Simulation summary

According to PET-OMat-S (machine-learned potential), GaAlNP in P3m1 (P = 3 GPa) has a lowest optical phonon at the zone centre (negative if imaginary) of 69.01 cm⁻¹.
At the LDA level, ordered Sc0.5In0.5N in R-3m ([0001] axis strained by -2.25%, remaining dimensions unchanged) shows a theoretical band gap of 1.9 eV.
At the r2SCAN level, AlTaO4 in I-4m2 shows a hole mass (harmonic mean over directions) of 2.687 m_e.
According to r2SCAN, Hf3Ti5Si8 in Pmm2 (at 5 GPa) has a longest distance from Hf to its first shell of neighbours of 3.024 Å and a change in volume of -3.659 %.
According to AM05, ordered Hf0.25Ti0.75 in P4/mmm (shear strain of +2.25% between the [110] and [001] directions) has a density of states within about 0.2 eV of the Fermi level of 1.698 states/eV per atom, an energy relative to the unstrained cell of 1.732 meV/atom and a shear stress of 1.367 GPa.
At the r2SCAN+D3(BJ) level, TiSiP2I2 in Pm shows a shortest distance from Ti to its first shell of neighbours of 2.452 Å and a longest distance from Ti to its first shell of neighbours of 2.923 Å.
At the r2SCAN level, YRu4Al8 in I4/mmm (remark: doubtful: it includes the strain energy of another functional's geometry) shows a formation energy of -0.6 eV/atom.
At the r2SCAN level, Ag in Fm-3m shows a volume of 17 Å³/atom. Experimentally, Ag (Fm-3m) has a volume of 16.87 Å³/atom (diffraction).
According to LDA, NiCu in C2/m (remark: doubtful: it includes the strain energy of another functional's geometry) has a formation energy of 0.1 eV/atom.
According to PBE, rocksalt lead sulphide (+1.5% [110] uniaxial strain) has a volume of 27 Å³/atom. In experiments on unstrained PbS (Fm-3m), the volume is 26.15 Å³/atom (diffraction).
At the PBE level, IrSn2 in Fm-3m (at 2 GPa) shows a density of states within about 0.2 eV of the Fermi level of 0.413 states/eV per atom and a mean Fermi velocity of 7.846 10⁵ m/s.
According to r2SCAN, wurtzite InN in P63mc (+1.5% uniaxial strain along [1-100]) has an energy relative to the unstrained cell of 1.651 meV/atom and a uniaxial stress, positive in tension of 2.398 GPa.
At the PET-MAD-S 1.6 (machine-learned potential) level, ordered Ta1.5Nb0.5O5 in Pm (biaxially strained by +2.4% in the (001) plane) shows a volume of 19 Å³/atom.
At the PBE+D3(BJ) level, ordered SnS0.6Se1.4 in Cm (biaxially strained by +0.8% in the (010) plane) shows a volume of 25 Å³/atom.
According to SevenNet-l3i5 (machine-learned potential), TaMoN in P3m1 has a formation energy of -0.5 eV/atom.
At the LAK level, ordered Ga0.5In0.5CuO2 in P2/m (remark: doubtful) shows a hole mass (harmonic mean over directions) of 1.272 m_e.
At the PBEsol level, B2 caesium auride (P = 4 GPa) shows an electron effective mass of 0.16 m_e.
At the PBEsol level, TiMo3 in R-3m shows a density of states within about 0.2 eV of the Fermi level of 0.785 states/eV per atom and a mean Fermi velocity of 5.461 10⁵ m/s.
At the PBEsol level, Ni2In3 in P-3m1 shows a volume of 17 Å³/atom. As measured, it has a volume of 17.65 Å³/atom (diffraction).
According to MS2, a sheet of BiTaSe4 (+1% uniaxial strain in its plane, at right angles to a shortest lattice vector) has a work function of 5.6 eV.
According to PBEsol, CdMgF4 in Cmmm has a shear modulus (Hill average) of 30.98 GPa, a Young's modulus (Hill average) of 83.71 GPa, a Poisson's ratio (Hill average) of 0.351, a longitudinal speed of sound in a polycrystal of 5.482 km/s and a transverse speed of sound in a polycrystal of 2.626 km/s.
At the GFN1-xTB (tight binding) level, In3P2As in P3m1 shows a lowest optical phonon at the zone centre (negative if imaginary) of 29.39 cm⁻¹.
According to PBEsol, Sr2RuFeO6 in P4/mmm has a formation energy of -2.0 eV/atom.
At the PBEsol level, ordered CdS0.2Se0.4Te0.4 in R3m shows a volume of 24 Å³/atom.
At the PBEsol level, Pb3CdTe4 in R-3m (remark: doubtful) shows a static dielectric constant of 122.
At the PBE level, Au2NaClBr2 in P3m1 (P = 2 GPa) shows a volume of 23 Å³/atom.
At the PBEsol level, ordered ZnSi0.5Ge0.5N2 in Pc (biaxially strained by +1% in the (001) plane) shows a longest distance from Zn to its first shell of neighbours of 2.055 Å and a strain normal to the (001) plane of -0.679 %.
According to MACE-MPA-0 (machine-learned potential), MnZnAl4Te8 in C2 ((001) in-plane biaxial strain of +1%, no out-of-plane cell relaxation) has an energy relative to the unstrained cell of 1.524 meV/atom and a mean in-plane stress, positive in tension of 0.743 GPa.
At the MACE-MPA-0 (machine-learned potential) level, BaAl2SnO6 in P4/mmm shows a shear modulus (Hill average) of 36.84 GPa, a Young's modulus (Hill average) of 102.8 GPa, an elastic constant C11 of 193.7 GPa, an elastic constant C12 of 177.7 GPa, an elastic constant C13 of 112.8 GPa and an elastic constant C33 of 280.0 GPa.
At the GW (G0W0@PBE) level, rock-salt RbBr in Fm-3m shows a theoretical band gap of 6.7 eV. Experimentally, it has an optical gap of 6.6 eV (lowest absorption peak).
According to PBE+D3(BJ)-ATM, Cu3NbSe3S in R3m (biaxially strained by +2% in the (11-20) plane) has a hole mass (harmonic mean over directions) of 0.601 m_e, an energy relative to the unstrained cell of 4.236 meV/atom and a mean in-plane stress, positive in tension of 1.550 GPa.
According to revPBE, SrCaVO4 in I4mm has a magnetic moment of 0.1 μB/atom.